DFT results

Calculations on BiSb$_{3}$Nb$_{4}$O$_{16}$ in P1 with HSE06 (remark: doubtful: the cell isn't fully relaxed) yield an E$_{f}$ of -2.12 eV per atom.
With TM, we obtain for La6As2SbBiP2 in C2/m (remark: doubtful: it includes the strain energy of another functional's geometry) an E$_{f}$ of -1.41 eV per atom.
Calculations on copper zinc gallium selenide (Cu$_{2}$ZnGa$_{2}$Se$_{5}$) in Cm with r²SCAN+SOC (remark: doubtful: it includes the strain energy of another functional's geometry) yield an E$_{f}$ of -0.61 eV per atom.
Calculations on Al$_{4}$MgAs$_{4}$Se in R3m with LDA yield an E$_{f}$ of -0.60 eV per atom.
Calculations on IrAg$_{3}$ intermetallic in Pm-3m with PBEsol yield an E$_{f}$ of 0.42 eV per atom.
Calculations on Au$_{2}$Cs$_{4}$PAs in Amm2 with PET-MAD-S 1.6 (machine-learned potential) yield an E$_{f}$ of -0.60 eV per atom.
Calculations on HgHfN2 in R-3m with SOGGA yield an E$_{f}$ of -0.76 eV per atom.
With r²SCAN, we obtain for RbBC in P6$_{3}$/mmc an E$_{f}$ of 0.34 eV per atom.
As measured, YAl3 (P63/mmc) has a formation enthalpy of -186 kJ/mol (give or take 0.019, at 298 K, by high-temperature Calvet calorimetry). With vdW-DF-cx, we obtain for beta-yttrium trialuminide an E$_{f}$ of -0.47 eV per atom.
Calculations on FeB-type zirconium monogermanide with OFR2 (remark: doubtful: it includes the strain energy of another functional's geometry) yield an E$_{f}$ of -0.85 eV per atom.
With LDA, we obtain for YZn3Al2 in P6/mmm an E$_{f}$ of -0.26 eV per atom.
Calculations on ordered FrBr$_{0.75}$I$_{0.25}$ in Cmmm with HSE06 yield an E$_{f}$ of -1.83 eV per atom.